Computed values

At the r²SCAN level, NaPb2ReO6 [Pa-3] shows a ΔEf of -1.62 eV per atom. According to HSE, LiZnGaO₃ [Cmc2₁, no. 36] has a ΔEf of -1.88 eV per atom. At the r²SCAN level, AgGeSbSe₃ [Cc, no. 9] shows a ΔEf of -0.21 eV per atom. At the r²SCAN level, ScZr4Os5 [P4/m] shows a ΔEf of -0.62 eV per atom. According to r2SCAN+rVV10, SbOCl (antimony chloride oxide) [P2₁/c, no. 14] has a ΔEf of -1.34 eV per atom. Experiment gives it a formation enthalpy of -1.292 eV per atom. According to r²SCAN, Hf₅Si₃ [P6₃/mcm, no. 193] has a ΔEf of -0.79 eV per atom. Experimentally, Hf5Si3 (P63/mcm) has a formation enthalpy of -559 kJ/mol (298 K). According to r²SCAN, CsVS2 [I-42d] has a ΔEf of -1.28 eV per atom. At the HSEsol level, ScPSe4 [C2/m] shows a ΔEf of -0.87 eV per atom.